Computed values

HSE06 gives a film, in (110) orientation, of manganese rhodium telluride MnRhTe (with a thickness of about 11 Å, orientation given in the ordered crystal's own axes) an average DOS within approximately ±0.2 eV of the Fermi level of 0.357 states/eV per atom, a spin polarisation near the Fermi level of 56.97 % and a max. atomic spin moment m<sub>s</sub> of 4.365 μB. PBEsol predicts that Ti8CoIr7Rh8 [P2] has a V/N of 14.0 Å³ per atom. mBEEF predicts that a (110) slab of Sc-Co-Pd-Al compound ScCoPdAl [F-43m] (d<sub>slab</sub> = 4.3 Å) has an average DOS within approximately ±0.2 eV of the Fermi level of 0.576 states/eV per atom, a spin polarisation near the Fermi level of -14.03 % and a max. atomic spin moment m<sub>s</sub> of 1.345 μB. r2SCAN+rVV10 predicts that Cr substituting for Ti in rock-salt TiN [Fm-3m] (1 in 16) has an average DOS within approximately ±0.4 eV of the Fermi level of 0.394 states/eV per atom, a spin polarisation near the Fermi level of 2.34 % and a max. atomic spin moment m<sub>s</sub> of 2.333 μB. PBEsol gives ScGaSi2O7 [C2] a B<sub>0</sub> of 171 GPa. optB88-vdW gives a (110) slab of Nb-V-Mo compound NbVMo<sub>3</sub> [Cmcm] (d<sub>slab</sub> = 8.5 Å) a vacuum work function of 4.09 eV. MS-PBEl gives neutral tantalum on the niobium site (site 3 of 4) in Ta<sub>4</sub>Nb<sub>4</sub>AsP<sub>7</sub> [Cm] (32-atom supercell, elemental reference states) (remark: doubtful: it includes the strain energy of another functional's geometry) a formation energy E<sub>f</sub> of 0.22 eV. HISS gives the Mg-Pd-Au compound Mg<sub>4</sub>Pd<sub>3</sub>Au [R-3m] an average DOS within approximately ±0.4 eV of the Fermi level of 0.284 states/eV per atom. mBEEF predicts that a film, in (101) orientation, of Ti-Bi compound TiBi<sub>2</sub> (approximately 9 Å thick) has a vacuum work function of 4.14 eV. r2SCAN+D3(BJ)-ATM gives P substituting for Cu in Ca2CuO3 [Immm] (1 in 5) an average DOS within approximately ±0.4 eV of the Fermi level of 0.122 states/eV per atom. PBEsol predicts that an iron substitutional on nickel in Ir-Ni-Cu-Ga compound Ir<sub>4</sub>NiCuGa<sub>2</sub> [P4/mmm] (site fraction 1/4) has a substitutional energy of -0.43 eV. WC gives neutral mercury on the sulfur site (site 1 of 5) in cadmium mercury zinc sulfide CdHg<sub>3</sub>ZnS<sub>5</sub> [Cm] (supercell size: 30 atoms) a max. atomic spin moment m<sub>s</sub> of 0.000 μB. HSE06 gives the (110) surface of ScZrRuFe [F-43m] (6.7 Å film) a net magnetic moment μ of 0.45 μ_B/atom. HSE06 gives the Mg-Y-Cu compound MgYCu<sub>2</sub> [Fm-3m] (remark: doubtful: it includes the strain energy of another functional's geometry) a formation energy from the elements of -0.20 eV/atom. Experimentally, bulk PbS0.5Se0.5 (alloy, Fm-3m) has a band gap of 0.33 eV (300 K). HSE06 gives the (110) surface of Pb2SSe [P4/nmm] (12.3 Å film) a calculated energy gap of 1.86 eV. r²SCAN gives a neutral Co-on-Ge antisite in Co8Ge3Si5 [R3] (64-atom cell, from the pure elements) (remark: doubtful: the cells may be in different spin or electronic states, so their differences needn't come from the stated change) a formation energy E<sub>f</sub> of 0.54 eV. SCAN+rVV10 predicts that Hf2AsP [P63/mmc] has an average DOS within approximately ±0.2 eV of the Fermi level of 0.222 states/eV per atom. r²SCAN gives a neutral In vacancy in Rh7In [Fm-3m] (32-atom cell, In-rich) a formation energy E<sub>f</sub> of 2.49 eV. PBEsol gives a (100) slab of beryllium cadmium selenide BeCdSe<sub>2</sub> [Pmn2<sub>1</sub>] (d<sub>slab</sub> = 7.8 Å) a conduction band minimum below the vacuum level of 3.78 eV. GAM predicts that a neutral indium monovacancy in Y-In-Sn compound Y<sub>2</sub>InSn<sub>2</sub> [P4/mbm] (30-atom supercell, elemental reference states) (remark: doubtful: it includes the strain energy of another functional's geometry) has a formation energy E<sub>f</sub> of 0.65 eV. PBEsol gives a palladium substitutional on silver (next to 10 Ag and 2 Pt) in Pt-Ag compound PtAg<sub>8</sub> [I4/mmm] (site fraction 1/24) a substitutional energy of -0.13 eV. r²SCAN predicts that a neutral Zn vacancy (next to 3 S and 1 Se) in Hg2Zn2S3Se [Pm] (32-atom cell, from the pure elements) has a formation energy E<sub>f</sub> of 3.68 eV. PET-OMat-S (machine-learned potential) predicts that the V-Mo-Rh compound V<sub>5</sub>Mo<sub>4</sub>Rh [P4/mmm] has a V/N of 14.4 Å³ per atom. In the lab, USiO4 (I41/amd) shows a formation enthalpy of -1970 kJ/mol (powder, 298 K, oxide melt solution calorimetry). HSE06 predicts that scheelite-type uranous silicate (remark: doubtful: it includes the strain energy of another functional's geometry) has a formation energy from the elements of -3.19 eV/atom. PBEsol gives a (100) slab of Pd-Cu-In compound Pd<sub>8</sub>Cu<sub>2</sub>In [C2/m] (d<sub>slab</sub> = 6.6 Å) a surface energy σ of 1.91 J m⁻². Experimentally, the (001) surface of Al (Fm-3m) has a work function of 4.41 eV (fcc, (001) face). PBEsol predicts that a (001) slab of alpha-aluminium (d<sub>slab</sub> = 6.0 Å) has a vacuum work function of 4.42 eV. HSE06 predicts that a titanium substitutional on vanadium (9-fold site) in V-Al compound V<sub>3</sub>Al [P4/mmm] (site fraction 1/24) has an average DOS within approximately ±0.4 eV of the Fermi level of 0.512 states/eV per atom. r²SCAN gives a (101) slab of Co-In-Al compound Co<sub>5</sub>InAl<sub>4</sub> [P4/mmm] (d<sub>slab</sub> = 11.1 Å) (remark: doubtful) an average DOS within approximately ±0.2 eV of the Fermi level of 0.329 states/eV per atom, a spin polarisation near the Fermi level of 12.73 % and a max. atomic spin moment m<sub>s</sub> of 1.933 μB. EAM (force field) gives a (10-11) slab of Cu-Al compound Cu<sub>7</sub>Al<sub>6</sub> [R-3m] (d<sub>slab</sub> = 12.4 Å) a surface energy σ of 1.31 J m⁻². PBEsol predicts that a neutral nitrogen monovacancy (next to 5 Nb and 1 Ti) in Ti<sub>3</sub>Nb<sub>3</sub>C<sub>2</sub>N<sub>4</sub> [Pm] (24-atom supercell, elemental reference states) has a formation energy E<sub>f</sub> of 2.13 eV. r2SCAN+rVV10 predicts that Ga substituting for Ge in ZnCr2GeO6 [R3] (1 in 4) has a total spin moment per cell of 23 μB and a max. atomic spin moment m<sub>s</sub> of 2.542 μB. r²SCAN gives a (100) slab of lanthanum scandium bismuth phosphide La<sub>2</sub>Sc<sub>2</sub>Bi<sub>2</sub>P [I4/mmm] (d<sub>slab</sub> = 9.7 Å) a surface energy σ of 0.80 J m⁻².